Computed values

SrBr2 (strontium bromide) in R-3m, No. 166 by r²SCAN+D3(BJ) -> polycrystalline shear modulus in the Voigt-Reuss-Hill approximation 6.94 GPa, Young's modulus E in the Hill approximation 17.99 GPa, elastic stiffness constant C11 33.64 GPa, elastic stiffness constant C12 11.47 GPa, elastic stiffness constant C13 10.97 GPa
Cd4SSe2Te in P-4m2, No. 115 by PET-OMAD-S+D3(BJ) (machine-learned potential) -> polycrystalline shear modulus in the Voigt-Reuss-Hill approximation 14.09 GPa, Young's modulus E in the Hill approximation 38.95 GPa, elastic stiffness constant C11 80.06 GPa, elastic stiffness constant C12 37.11 GPa, elastic stiffness constant C13 49.33 GPa, elastic stiffness constant C33 63.44 GPa
ScPtCuAl in F-43m, No. 216 by PET-OMat-S (machine-learned potential) -> polycrystalline shear modulus in the Voigt-Reuss-Hill approximation 24.37 GPa, Young's modulus E in the Hill approximation 68.88 GPa, elastic stiffness constant C11 150.5 GPa, elastic stiffness constant C12 122.6 GPa, elastic stiffness constant C44 35.36 GPa, Poisson's ratio from the Hill-averaged bulk and shear moduli 0.413
Li6AsBi in P-6m2 by PET-OMat-S+D3(BJ) (machine-learned potential) -> polycrystalline shear modulus in the Voigt-Reuss-Hill approximation 29.36 GPa, Young's modulus E in the Hill approximation 68.02 GPa, elastic stiffness constant C11 85.46 GPa, elastic stiffness constant C12 19.48 GPa, elastic stiffness constant C13 -2.68 GPa, elastic stiffness constant C33 99.81 GPa
ZnAl2SiN4 in I-42m by PET-MAD-S 1.6 (machine-learned potential) -> polycrystalline shear modulus in the Voigt-Reuss-Hill approximation 128.6 GPa, Young's modulus E in the Hill approximation 316.9 GPa, elastic stiffness constant C11 302.2 GPa, elastic stiffness constant C12 140.4 GPa, elastic stiffness constant C13 149.3 GPa, elastic stiffness constant C33 289.8 GPa
Pb3Sn3Se2Te4 in C2/m, No. 12 by PET-MAD-S 1.6 (machine-learned potential) -> polycrystalline shear modulus in the Voigt-Reuss-Hill approximation 18.96 GPa, Young's modulus E in the Hill approximation 47.78 GPa, Poisson's ratio from the Hill-averaged bulk and shear moduli 0.260, polycrystalline longitudinal elastic wave velocity vl 2.884 km s⁻¹, isotropic aggregate VS 1.641 km s⁻¹, Debye characteristic temperature from elastic data 170.4 K
Zr2GeP3 in P-4m2, No. 115 by PET-MAD-S 1.6 (machine-learned potential) -> polycrystalline shear modulus in the Voigt-Reuss-Hill approximation 64.63 GPa, Young's modulus E in the Hill approximation 162.8 GPa, elastic stiffness constant C11 191.4 GPa, elastic stiffness constant C12 56.87 GPa, elastic stiffness constant C13 71.40 GPa, elastic stiffness constant C33 242.5 GPa
TiPd2O6 in P-31m, No. 162 by MACE-MPA-0+D3(BJ) (machine-learned potential) -> polycrystalline shear modulus in the Voigt-Reuss-Hill approximation 85.71 GPa, Young's modulus E in the Hill approximation 224.7 GPa, elastic stiffness constant C11 330.4 GPa, elastic stiffness constant C12 161.0 GPa, elastic stiffness constant C13 155.8 GPa, elastic stiffness constant C33 220.8 GPa
Al3B4P5As2 in Imm2, No. 44 by PET-OMAD-S+D3(BJ) (machine-learned potential) -> polycrystalline shear modulus in the Voigt-Reuss-Hill approximation 68.84 GPa, Young's modulus E in the Hill approximation 173.1 GPa, Poisson's ratio from the Hill-averaged bulk and shear moduli 0.257, Vickers hardness predicted by an empirical model 10.39 GPa, polycrystalline longitudinal elastic wave velocity vl 7.933 km s⁻¹, isotropic aggregate VS 4.536 km s⁻¹
Sc4RuNi2Zn in R-3m, No. 166 by MACE-MPA-0 (machine-learned potential) -> polycrystalline shear modulus in the Voigt-Reuss-Hill approximation 46.60 GPa, Young's modulus E in the Hill approximation 121.1 GPa, elastic stiffness constant C11 160.4 GPa, elastic stiffness constant C12 75.65 GPa, elastic stiffness constant C13 67.76 GPa, elastic stiffness constant C33 162.1 GPa
SnPb2Si13 in P-42m, No. 111 by MACE-MPA-0 (machine-learned potential) -> polycrystalline shear modulus in the Voigt-Reuss-Hill approximation 29.69 GPa, Young's modulus E in the Hill approximation 77.76 GPa, elastic stiffness constant C11 98.84 GPa, elastic stiffness constant C12 50.16 GPa, elastic stiffness constant C13 53.65 GPa, elastic stiffness constant C33 99.53 GPa
Y3P2 in R-3m, No. 166 by MACE-MPA-0 (machine-learned potential) -> polycrystalline shear modulus in the Voigt-Reuss-Hill approximation 29.98 GPa, Young's modulus E in the Hill approximation 78.44 GPa, elastic stiffness constant C11 123.5 GPa, elastic stiffness constant C12 39.25 GPa, elastic stiffness constant C13 44.91 GPa, elastic stiffness constant C33 108.2 GPa
AgInSTe in R3m, No. 160 by PET-OMat-S (machine-learned potential) -> polycrystalline shear modulus in the Voigt-Reuss-Hill approximation 7.94 GPa, Young's modulus E in the Hill approximation 22.40 GPa, elastic stiffness constant C11 54.33 GPa, elastic stiffness constant C12 42.79 GPa, elastic stiffness constant C13 30.24 GPa, elastic stiffness constant C33 62.71 GPa
YAlN2 in C2/m, No. 12 by PET-OMAD-S (machine-learned potential) -> polycrystalline shear modulus in the Voigt-Reuss-Hill approximation 119.4 GPa, Young's modulus E in the Hill approximation 290.1 GPa, Poisson's ratio from the Hill-averaged bulk and shear moduli 0.215, polycrystalline longitudinal elastic wave velocity vl 7.981 km s⁻¹, isotropic aggregate VS 4.810 km s⁻¹, Debye characteristic temperature from elastic data 700.0 K
Ta4V5 in P-3m1 by SevenNet-0 (machine-learned potential) -> polycrystalline shear modulus in the Voigt-Reuss-Hill approximation 39.57 GPa, Young's modulus E in the Hill approximation 111.3 GPa, elastic stiffness constant C11 247.5 GPa, elastic stiffness constant C12 163.7 GPa, elastic stiffness constant C13 179.3 GPa, elastic stiffness constant C33 260.7 GPa
AlB2-type chromium diboride by MACE-MPA-0 (machine-learned potential) -> polycrystalline shear modulus in the Voigt-Reuss-Hill approximation 172.7 GPa, Young's modulus E in the Hill approximation 420.8 GPa, elastic stiffness constant C11 591.2 GPa, elastic stiffness constant C12 137.2 GPa, elastic stiffness constant C13 101.5 GPa, elastic stiffness constant C33 418.1 GPa [measured: shear modulus = 175 GPa (single crystal, 300 K, rectangular parallelepiped resonance), Young's modulus = 540 GPa, C11 = 583.7 GPa (single crystal, 300 K, rectangular parallelepiped resonance), C12 = 117.3 GPa (single crystal, 300 K, rectangular parallelepiped resonance), C13 = 119.7 GPa (single crystal, 300 K, rectangular parallelepiped resonance), C33 = 343.3 GPa (single crystal, 300 K, rectangular parallelepiped resonance)]